{"formula": "rhombohedral thallium gallium diselenide", "sg": "R-3m", "case": "without spin polarization", "xc": "DFT (PBE)", "mass density [g/cc]": 7.14, "cohesive energy per atom [eV atom⁻¹]": 2.89, "DOS at the Fermi level [per eV per atom]": 0.08, "experimental value": "TlGaSe2 (C2/c): density 6.4 g/cm³"}
{"formula": "cubic I1 Ir1 Se1", "sg": "F-43m", "xc": "r2SCAN+D4", "volume [Å^3/atom]": 26.8}
{"formula": "rhombohedral LaCo3 intermetallic", "sg": "R-3m", "xc": "DFT (r2SCAN)", "volume [Å^3/atom]": 15.9}
{"formula": "hexagonal GdIrSn intermetallic", "sg": "P-62m", "xc": "DFT (r2SCAN)", "mass density [g/cc]": 12.08, "cohesive energy per atom [eV atom⁻¹]": 5.67, "DOS at the Fermi level [per eV per atom]": 0.54}
{"formula": "monoclinic mercury gold sulfide (HgAu2S2)", "sg": "C2/m", "xc": "r2SCAN+rVV10", "calculated minimum direct band gap [eV]": 1.76}
{"formula": "CoOsBe4", "sg": "P321", "xc": "DFT (r2SCAN)", "mass density [g/cc]": 7.95, "energy above the convex hull of competing phases [meV per atom]": 321, "cohesive energy per atom [eV atom⁻¹]": 4.63, "DOS at the Fermi level [per eV per atom]": 0.30}
{"formula": "tetragonal sodium manganese oxide (Na5Mn24O48)", "sg": "P4/m", "xc": "r2SCAN+U", "remark": "the magnetic order is undecided", "highest magnetic moment on any atom [Bohr magnetons]": 2.98, "saturation magnetization [T]": 1.08, "abs(P(E_F)) [%]": 100}
{"formula": "Mn3Cr2S6", "sg": "P-3m1", "xc": "r2SCAN+rVV10", "mass density [g/cc]": 3.99, "energy above the convex hull of competing phases [meV per atom]": 85, "cohesive energy per atom [eV atom⁻¹]": 4.33}
{"formula": "tetragonal lanthanum cobalt nickel silicide (LaCoNiSi2)", "sg": "I-4m2", "xc": "DFT (r2SCAN)", "magnetization M [μ_B/atom]": 0.31}
{"formula": "hexagonal scandium tungstate", "sg": "P622", "xc": "DFT (r2SCAN)", "magnetization M [μ_B/atom]": 0.00}
{"formula": "tetragonal strontium iron ruthenium oxide (Sr2FeRuO6)", "sg": "P4/mbm", "xc": "r2SCAN+U", "highest magnetic moment on any atom [Bohr magnetons]": 3.83, "saturation magnetization [T]": 0.00, "abs(P(E_F)) [%]": 0.0, "energy gain of the FM state over the most stable alternative spin configuration [meV per magnetic atom]": -27}
{"formula": "orthorhombic yttrium nickel silicide (YNiSi2)", "sg": "Cmcm", "xc": "derived from the RPA on formation and cohesion (on PBEsol's orbitals)", "mass-specific heat of formation −ΔH_f/m from the RPA [kJ/g]": 1.550}
{"formula": "tetragonal NaPb3 intermetallic", "sg": "I4/mmm", "xc": "DFT (r2SCAN)", "formation energy [eV atom⁻¹]": -0.16}
{"formula": "orthorhombic cesium lanthanum mercury sulfide (CsLaHgS3)", "sg": "Cmcm", "case": "start: HSE06", "xc": "G0W0 from HSE06", "min. E_g^dir (G0W0, HSE06 start) [eV]": 3.54, "minimum direct gap minus fundamental gap (G0W0 on HSE06) [eV]": 0.00}
{"formula": "tetragonal Mg2Rh intermetallic", "sg": "I4/mmm", "xc": "DFT (PBE)", "mass density [g/cc]": 4.84, "cohesive energy per atom [eV atom⁻¹]": 3.31, "DOS at the Fermi level [per eV per atom]": 0.33}
{"formula": "orthorhombic scandium nickel boride (ScNiB4)", "sg": "Cmmm", "xc": "DFT (r2SCAN)", "mass density [g/cc]": 4.66, "energy above the convex hull of competing phases [meV per atom]": -35, "cohesive energy per atom [eV atom⁻¹]": 6.18, "DOS at the Fermi level [per eV per atom]": 0.31}
{"formula": "monoclinic Bi1 O4 Sb1 Tl2", "sg": "C2", "xc": "hybrid DFT (HSE06)", "calculated band gap E_g [eV]": 1.70}
{"formula": "CsCdAs", "sg": "P-6m2", "xc": "r2SCAN+rVV10", "magnetization M [μ_B/atom]": 0.00}
{"formula": "tetragonal barium zinc fluoride (Ba2ZnF6)", "sg": "I4/mmm", "xc": "r2SCAN0", "formation energy [eV atom⁻¹]": -3.77}
{"formula": "hexagonal tantalum niobium sulfide (TaNbS4)", "sg": "P-6m2", "xc": "r2SCAN+rVV10", "mass density [g/cc]": 5.72, "DOS at the Fermi level [per eV per atom]": 0.651}
{"formula": "orthorhombic Au1 P1 S4", "sg": "Ibam", "xc": "DFT (r2SCAN)", "volume [Å^3/atom]": 28.5, "experimental value": "Au1 P1 S4 (P-1): volume 26.50 Å³/atom (diffraction)"}
{"formula": "monoclinic Ho4OsCu3 intermetallic", "sg": "Cm", "xc": "DFT (r2SCAN)", "remark": "4f moments left out", "magnetization M [μ_B/atom]": 0.00}
{"formula": "LiRh2Tl", "sg": "Fm-3m", "xc": "DFT (r2SCAN)", "volume [Å^3/atom]": 15.4}
{"formula": "Sr6Ni2O9", "sg": "I4/m", "xc": "DFT (r2SCAN)", "calculated minimum direct band gap [eV]": 1.47}